Calculated properties

antifluorite lithium telluride / rSCAN / cell volume per atom: 23.2 Å³/atom [measured: volume = 22.93 Å³/atom (diffraction)]
NbOI₂ (niobium oxide diiodide) (space group C2, #5), [001] axis strained uniaxially by -1% / r2SCAN+rVV10 / cell volume per atom: 27.0 Å³/atom
Li₄Cl₃Br (space group C2/m, #12), -2.4% isotropic strain within the (010) plane / GGA-PBEsol / cell volume per atom: 16.6 Å³/atom
SnGe₂O₆ (space group C2, #5), -2% isotropic strain within the (010) plane / DFT-LDA (remark: doubtful: it relaxed to a cell whose proportions differ from the given one's by over 8%) / cell volume per atom: 12.7 Å³/atom
Fe₂As (diiron arsenide) (space group P4/nmm, #129) / GGA-PBEsol / cell volume per atom: 12.4 Å³/atom [measured: volume = 13.10 Å³/atom (diffraction)]
ScLiAs₂O₇ (space group C2, #5), [100] axis strained uniaxially by -2.4% / GGA-PBEsol / cell volume per atom: 12.4 Å³/atom
gamma-silicon nitride / GFN1-xTB (tight binding) / cell volume per atom: 9.0 Å³/atom [measured: Si3N4 (P63/m): volume = 10.39 Å³/atom (150 K, diffraction)]
SnSb (tin antimonide) (space group P4/mmm, #123), [110] axis strained uniaxially by +1.5% / PBE+D3(BJ) / cell volume per atom: 28.2 Å³/atom [measured: unstrained SnSb (Fm-3m): volume = 28.79 Å³/atom (diffraction)]
Ba2CaMoO6 (space group Fm-3m), +1.5% biaxial strain in the (001) plane / SCAN / cell volume per atom: 15.1 Å³/atom [measured: unstrained Ba2CaMoO6 (Fm-3m): volume = 14.71 Å³/atom (diffraction)]
rocksalt barium telluride, [001] axis strained uniaxially by +3.6% / GGA-PBEsol / cell volume per atom: 43.1 Å³/atom [measured: unstrained BaTe (Fm-3m): volume = 42.62 Å³/atom (diffraction)]
In3Al3P4As2 (space group Cm), +1.6% biaxial strain in the (010) plane / GGA-PBEsol / cell volume per atom: 24.1 Å³/atom
YTaO4 (space group C2/c) / PET-OMAD-S (machine-learned potential) / cell volume per atom: 21.7 Å³/atom [measured: YTaO4 (P2/c): volume = 12.22 Å³/atom (diffraction)]
Sr2H2ClBr (space group P4mm), -0.8% uniaxial strain along [100] / DFT-LDA / cell volume per atom: 19.1 Å³/atom
VTiHfN₃ (space group P3̄m1, #164) / r²SCAN / cell volume per atom: 9.9 Å³/atom
Ga₈TaTi₄Sc (space group C2/m, #12), [001] axis strained uniaxially by -2% / PET-MAD-S 1.6 (machine-learned potential) / cell volume per atom: 16.1 Å³/atom
PdHfSe₄ (space group P2/m, #10), +2% isotropic strain within the (100) plane / rev-vdW-DF2 / cell volume per atom: 23.1 Å³/atom
In₇P₆As (space group Imm2, #44), [001] axis strained uniaxially by -0.5% / GFN1-xTB (tight binding) / cell volume per atom: 26.8 Å³/atom
ZrHfCl₆ (space group P312, #149), under an applied pressure of 3 GPa / PBE+D3(BJ) / cell volume per atom: 21.7 Å³/atom
Cu₄OS (space group P4̄3m, #215), [111] axis strained uniaxially by +1% / PET-OMAD-S+D3(BJ) (machine-learned potential) / cell volume per atom: 15.1 Å³/atom
cubic strontium zirconate / GGA-PBE / cell volume per atom: 14.6 Å³/atom [measured: SrZrO3 (Pnma): volume = 13.79 Å³/atom (diffraction)]
zincblende gallium phosphide / PBE+D3(BJ) / cell volume per atom: 20.7 Å³/atom [measured: volume = 20.24 Å³/atom (diffraction)]
β-Fe₂PO₅ (space group I4₁/amd, #141), +2% isotropic strain within the (001) plane / MACE-MPA-0 (machine-learned potential) / cell volume per atom: 11.9 Å³/atom [measured: unstrained Fe2PO5 (I41/amd): volume = 11.08 Å³/atom (293 K, diffraction)]
LiCd (space group Pm-3m) / GGA-PBEsol / cell volume per atom: 17.2 Å³/atom
TaNbAsP (space group P3m1) / GGA-PBE / cell volume per atom: 16.8 Å³/atom
Sn₈Pd₅Au₃ (space group Pm, #6) / MACE-MPA-0 (machine-learned potential) / cell volume per atom: 21.9 Å³/atom
Ni₄Co₂FeMn (space group Pmm2, #25), [001] axis strained uniaxially by +0.5% / MEAM (force field) / cell volume per atom: 11.3 Å³/atom
Ti₂ZrBa₃O₉ (space group Cmm2, #35), under an applied pressure of 10 GPa / PET-OMat-S (machine-learned potential) / cell volume per atom: 13.1 Å³/atom
cubic K3Sb (space group Fm-3m), at 2 GPa / DFT-LDA / cell volume per atom: 31.2 Å³/atom [measured: K3Sb (Fm-3m) at ambient pressure: volume = 38.29 Å³/atom (diffraction)]
ZrHfSrCaO₆ (space group F4̄3m, #216) / SevenNet-0 (machine-learned potential) / cell volume per atom: 14.3 Å³/atom
RhTe₂ (rhodium ditelluride) (space group Pnnm, #58) / PET-OMat-S (machine-learned potential) / cell volume per atom: 24.4 Å³/atom [measured: RhTe2 (Pa-3): volume = 22.27 Å³/atom (diffraction)]
4H-germanium / GGA-PBE / cell volume per atom: 24.0 Å³/atom [measured: Ge (Fd-3m): volume = 22.64 Å³/atom (298 K, diffraction)]
cubic boron nitride, +2% isotropic strain within the (001) plane / r²SCAN / cell volume per atom: 6.1 Å³/atom [measured: unstrained BN (F-43m): volume = 5.91 Å³/atom (diffraction)]